First-principles data

1. Fe9O10 [P-1]: r²SCAN+U computed least direct gap 1.30 eV
2. GeAs₂Se₄ [R3̄m]: r²SCAN+rVV10 computed least direct gap 0.66 eV
3. fergusonite LuNbO4 [C2/c]: HSE06 hybrid DFT computed least direct gap 5.42 eV, computed band gap with spin-orbit coupling 5.30 eV, density 7.73 g/cm³, energy above competing phases -90 meV/atom
4. BaZn₂O₃ [Cmc2₁]: HSE06 hybrid DFT computed least direct gap 3.55 eV, computed band gap with spin-orbit coupling 3.54 eV
5. MgGa₂SiN₄ [I4̄2m]: HSE06 hybrid DFT computed least direct gap 4.23 eV
6. SrTe₂ [I4/mcm]: HSE06 hybrid DFT computed least direct gap 1.99 eV, computed band gap with spin-orbit coupling 0.75 eV
7. CaGe₄O₉ [C2]: r2SCAN meta-GGA computed least direct gap 4.01 eV
8. LaGaTeO6 [P-31c]: r2SCAN meta-GGA computed least direct gap 4.24 eV
9. Mg4CdSe5 [P3m1]: HSE06 hybrid DFT computed least direct gap 2.58 eV
10. Ag₂PdF₅ [C2/c]: HSE06 hybrid DFT computed least direct gap 2.75 eV
11. AlSb [F-43m]: HSE06 hybrid DFT computed least direct gap 2.31 eV, computed band gap with spin-orbit coupling 1.54 eV; vs lab value: smallest direct gap = 2.22 eV, band gap = 1.6 eV (300 K)
12. Ag₃AsSe₄ [Pmn2₁]: r²SCAN+rVV10 computed least direct gap 0.38 eV
13. Si3As4 [P-43m]: HSE06 hybrid DFT computed least direct gap 0.99 eV
14. BaLaCuTe₃ [Pnma]: HSE06 hybrid DFT computed least direct gap 1.42 eV, computed band gap with spin-orbit coupling 1.17 eV
15. stannite Cu₂CdSnS₄ [I4̄2m]: HSE06 hybrid DFT computed least direct gap 1.07 eV, computed band gap with spin-orbit coupling 1.06 eV; vs lab value: band gap = 1.29 eV (stannite, direct), band gap = 1.37 eV
16. La₂Hf₂O₇ pyrochlore: PBE0 computed least direct gap 6.69 eV, density 7.95 g/cm³, energy above competing phases -68 meV/atom; vs lab value: density = 7.84 g/cm³ (pyrochlore)
17. Bi₃AsTe₆ [R3m]: HSE06 hybrid DFT computed least direct gap 0.81 eV, computed band gap with spin-orbit coupling 0.10 eV
18. cristobalite-type PON [I2₁2₁2₁]: HSE06 hybrid DFT computed least direct gap 7.25 eV
19. PbAs₂O₄ [P2₁/c]: HSE06 hybrid DFT computed least direct gap 3.97 eV
20. MgHgSeS [R3m]: HSE06 hybrid DFT computed least direct gap 1.24 eV, computed band gap with spin-orbit coupling 1.12 eV
21. YInSe3 [R3m]: HSE06 hybrid DFT computed least direct gap 1.49 eV, computed band gap with spin-orbit coupling 1.34 eV
22. Ti₂Sn₃O₁₀ [P4̄2₁m]: HSE06 hybrid DFT computed least direct gap 3.46 eV, computed band gap with spin-orbit coupling 3.46 eV, density 5.98 g/cm³, energy above competing phases 31 meV/atom
23. CuGaTeS [Cc]: HSE06 hybrid DFT computed least direct gap 1.65 eV, computed band gap with spin-orbit coupling 1.57 eV, density 5.30 g/cm³, energy above competing phases 39 meV/atom
24. AcH2I [P-3m1]: HSE06 hybrid DFT computed least direct gap 4.08 eV, computed band gap with spin-orbit coupling 3.49 eV
25. AgHg₂BSe₄ [I4̄]: HSE06 hybrid DFT computed least direct gap 0.67 eV, computed band gap with spin-orbit coupling 0.57 eV
26. Cu₂ZnO₄ [I4₁/amd]: HSE06 hybrid DFT computed least direct gap 2.40 eV
27. AgAuF4 [I4/mcm]: PBE0 computed least direct gap 4.30 eV, density 6.69 g/cm³, energy above competing phases -109 meV/atom
28. Ba2ZrF8 [Pnma]: HSE06 hybrid DFT computed least direct gap 8.47 eV, computed band gap with spin-orbit coupling 8.45 eV
29. Ba₂YInTe₅ [Cmc2₁]: HSE06 hybrid DFT computed least direct gap 1.40 eV; vs lab value: band gap = 1.36 eV (powder, diffuse reflectance)
30. Fe3Al2Si3 [P-1]: HSE06 hybrid DFT computed least direct gap 1.16 eV; vs lab value: band gap = 0.18 eV (polycrystal, Arrhenius plot of resistivity)
31. CsInTe [Pnma]: HSE06 hybrid DFT computed least direct gap 1.79 eV
32. wurtz-stannite Cu₂CdSiSe₄: HSE06 hybrid DFT computed least direct gap 1.62 eV, computed band gap with spin-orbit coupling 1.57 eV